Benchmark for VSiO(PO4)2 (P4/ncc)

Volume
- expt.: 12.02 Å³/atom (diffraction)
- calculated, r2SCAN+U: 11.97 Å³/atom